Within optPBE-vdW, Zn2HgBeMg2Te3S3 (No. 1) is found to have a mean electron mass of 0.16 m_e.

AgKSbCl6 (No. 5) was studied in DFT (r2SCAN), where its energy of formation equals -1.13 eV/atom.

Within AM05, the Ni-Rh-Cu compound NiRhCu8 (No. 10) is found to have an energy of formation of 0.01 eV/atom.

Within DFT (r2SCAN), the Rh-Cu-Ga compound RhCuGa2 (No. 119) is found to have an energy of formation of -0.40 eV/atom.

Within r²SCANh, Mg2PSb3 (Cmc21) is found to have a computed smallest direct gap of 1.007 eV.

Within r²SCAN+rVV10, Ba2Ag5AsSe5S (Cm) is found to have an energy of formation of -0.75 eV/atom.

Within hybrid DFT (HSE06), D019 Fe3Sn (P63/mmc) (-1.2% biaxial strain in the (0001) plane) is found to have a volume of 14.6 Å³/atom. Experiment gives unstrained Fe3Sn (P63/mmc) a volume of 13.98 Å³/atom (diffraction).

Z-phase CrTaN was studied in SCAN, where its energy of formation equals -0.87 eV/atom.

Al5P2As2Sb (R3m) (at 3 GPa) was studied in PBE0, where its computed smallest direct gap equals 2.289 eV.

manganese silicide (MnSi2) (No. 181) was studied in LDA+SOC, where its net moment equals 0.32 μB/atom.

Within hybrid DFT (HSE06), the Y-Pt-Cu-Ga compound YPt4CuGa2 (No. 123) (remark: doubtful: it includes the strain energy of another functional's geometry) is found to have an energy of formation of -0.78 eV/atom.

Within GLLB-SC, gallium aluminum nitride (GaAl2N3) (No. 186) (+0.5% isotropic strain within the (0001) plane) is found to have a computed band gap of 5.05 eV. As measured, GaAl2N3 (alloy, P63mc) has a band gap of 4.87 eV (film, optical transmittance and reflectance).

hafnium silver tin nitride (Hf4AgSnN2) (No. 187) was studied in DFT (PBEsol), where its lowest optical phonon at the zone centre (negative if imaginary) equals 46.35 cm⁻¹, its resistivity from phonons at 300 K (in the basal plane) equals 17.99 μΩ cm, its resistivity from phonons at 300 K (along c) equals 251.7 μΩ cm, its electron-phonon coupling constant λ equals 0.277 and its electrons' mean free path at 300 K equals 8.160 nm.

Within DFT (LDA), the Hf-Ta-Ru compound HfTa2Ru3 (No. 123) is found to have a computed band gap of 0.00 eV.

hafnium titanium nitride (Hf2TiN) (No. 65) was studied in PBEsol+DMFT, where its largest lasting moment of a d shell in the paramagnet equals 0.182 μB, its largest instantaneous moment of a d shell equals 1.588 μB and its mass enhancement of the quasiparticles equals 1.146.

Within DFT (r2SCAN), trigonal BaSi2 (P-3m1) is found to have a lattice constant a of 4.057 Å, a lattice constant c of 5.378 Å, a density of 4.191 g/cm³, a mean distance to the nearest neighbour of 2.733 Å, a shortest distance from Ba to its first shell of neighbours of 3.313 Å and a longest distance from Ba to its first shell of neighbours of 3.313 Å. Measurements on it find a = 4.065, c = 5.347 Å (polycrystal, powder XRD) and a density of 4.26 g/cm³ (high-pressure form, EuGe2 type).

the Mg-Hf-Cu-Zn compound MgHfCu4Zn2 (No. 123) was studied in MACE-MPA-0 (machine-learned potential) (remark: without LO-TO splitting), where its top optical phonon equals 255 cm-1.

Within DFT (PBEsol), K3HF2 (No. 164) (remark: doubtful) is found to have a hole mass (harmonic mean over directions) of 4.038 m_e.

W4VC5 (P-6m2) was studied in PET-OMat-S (machine-learned potential), where its energy of formation equals -0.20 eV/atom.

Al2Ga2P2BiSb (No. 25) was studied in LAK, where its energy of formation equals -0.27 eV/atom.

Within MS2, cadmium tin selenide (CdSnSe2) (No. 123) is found to have an energy of formation of -0.43 eV/atom.

CaB2TiO6 (No. 167) was studied in HISS+SOC, where its computed band gap equals 5.98 eV.

wurtz-kesterite ZnAg2SiS4 (-2% uniaxial deformation along [001]) was studied in DFT (LDA), where its computed smallest direct gap equals 1.943 eV. When unstrained ZnAg2SiS4 (Pc) is measured, the optical gap is 3.28 eV (at an unstated temperature, by diffuse reflectance spectroscopy).

Rb2Li2TeSe (Imma) was studied in hybrid DFT (HSE06), where its volume equals 29.7 Å³/atom.